Simulation summary

CrB-type WB; PET-OMat-S (machine-learned potential); heat of formation -0.3 eV/atom; vs lab value: WB (α, tetragonal Bg α-MoB-type, I41/amd): formation enthalpy = -63 kJ/mol (298 K)
HfGeO₄ (Cmmm), +1% biaxial strain in the (001) plane; LDA; mean atomic volume 11 Å³/atom; vs lab value: unstrained HfGeO4 (I41/a): volume = 10.34 Å³/atom (diffraction)
Al₃GaO₆ (R3); PBEsol; mean atomic volume 9 Å³/atom
PtTiSi₂ (Pmmm); PBEsol; heat of formation -0.7 eV/atom
SiGe₁₁ (P3m1), +0.75% uniaxial strain along [11-20]; PBE; avg. transverse strain εT -0.124 %
BN, sheet; PBE (remark: without LO-TO splitting); ω_max(Γ) 1346 cm-1
rock-salt TaC (Fm-3m); PBE; DOS within ~0.2 eV of EF 0.314 states/eV per atom; ⟨vF⟩ 9.617 10⁵ m/s
ZrVMn (Imma), +1.5% uniaxial strain along [010]; PBE; longest Mn bond length in the first coordination shell 2.527 angstrom; avg. transverse strain εT -0.501 %
Pt₄SiGe₃ (Pm); PBE; Pt-site bond length averaged over the 10 nearest neighbours 2.758 angstrom
MoW2O9 (Cmmm); PBE0; calculated direct gap Eg,dir 2.733 eV
Al2AsSb (R3m), +1.5% biaxial strain in the (0001) plane; GW (G₀W₀@PBE); calculated energy band gap 1.3 eV
SnGeS2 (P4/nmm); rev-vdW-DF2; heat of formation -0.3 eV/atom
NbO₂ (I4₁/amd); WC; mean atomic volume 12 Å³/atom; vs lab value: NbO2 (I41/a): volume = 11.72 Å³/atom (diffraction)
Ga₂Sr (P6/mmm), on the lattice of CaGa2; PBEsol (remark: doubtful); DOS within ~0.2 eV of EF 0.503 states/eV per atom; ⟨vF⟩ 6.126 10⁵ m/s
TiSi₃O₈ (P-4m2), on the lattice of GeSi3O8; rSCAN; direction-averaged hole mass mh (harmonic mean) 1.510 mₑ
VWSTe₃ (P3m1); PBE (remark: doubtful: it includes the strain energy of another functional's geometry); heat of formation -0.4 eV/atom
InYTe₂Cl₂, atomically thin sheet, +4.8% biaxial strain in its plane; revPBE (remark: doubtful); electron affinity χ 4.0 eV
MgPbTi2O6 (I4mm); PBE+U; direction-averaged hole mass mh (harmonic mean) 0.854 mₑ
NiCuK₂F₆ (P4mm); PBE+U; mean atomic volume 14 Å³/atom
ScTaO4 (I41md); SevenNet-0 (machine-learned potential); heat of formation -3.2 eV/atom
NbTaO₅ (P2₁/m), +3% biaxial strain in the (001) plane; PBE; total energy per atom referenced to zero strain 32.77 meV/atom; ⟨σ∥⟩ (tension positive) 12.33 GPa
ZnMgO₂ (P3m1), +4.5% shear strain between [1-100] and [11-20]; rigid-ion Morse (force field); frequency of the lowest Γ-point optical mode (negative values denote imaginary frequencies) 129.7 cm-1
Sn2PO4Cl (Ama2), +1.6% biaxial strain in the (001) plane; PET-OMAD-S (machine-learned potential); mean atomic volume 18 Å³/atom; vs lab value: unstrained Sn2PO4Cl (Ama2): volume = 17.37 Å³/atom (diffraction)
SnTi₂MnO₆ (R3); PBEsol; direction-averaged hole mass mh (harmonic mean) 2.240 mₑ; maximum local spin moment 4.328 Bohr magnetons